Simulation summary

Compound, Symmetry, Case, Method, Remark, Formation energy [eV per atom], measured
B2 IrAl, Pm-3m, -, r²SCAN, -, -1.06, "formation enthalpy -185 kJ/mol (give or take 0.018, by direct synthesis calorimetry)"
Mo₅Nb₂W₅, P2/m, 1/1 superlattice, vdW-DF3-opt2, doubtful: it includes the strain energy of another functional's geometry, -0.06, -
HfZrTi2Te8, P21/m, 2 + 2 superlattice, r2SCAN+D3(BJ), -, -0.91, -
MgPt₂Si₂, Cmcm, -, r²SCAN, -, -0.72, -
CrCoCuIn, P4/nmm, 1 + 1 superlattice, PET-OMat-S (machine-learned potential), -, 0.20, -
Cs2LaScCd2S6, C2/m, 1 + 1 superlattice, SOGGA, -, -1.38, -
Ag₄SSe₄Si₂Te, Cm, 1/1 superlattice, r²SCAN, -, -0.30, -
Al₂Cu₂HfNi₂Zr, P3m1, 1/1 superlattice, r2SCAN+rVV10, -, -0.52, -
HfOY₃, Pm3̄m, -, LDA, doubtful: it includes the strain energy of another functional's geometry, -1.23, -
CuAu-ordered CuInS2, P-4m2, -, MS2, -, -0.48, "CuInS2 (I-42d): formation enthalpy -222 kJ/mol (give or take 0.034, from 902 to 1,110 K, by Knudsen-cell mass spectrometry)"
tungsten diboride (WB₂), R3̄m, -, r²SCAN, -, -0.33, -
Sr6SnSiO2, P4/mmm, 2 + 2 superlattice, MACE-MPA-0 (machine-learned potential), -, -1.46, -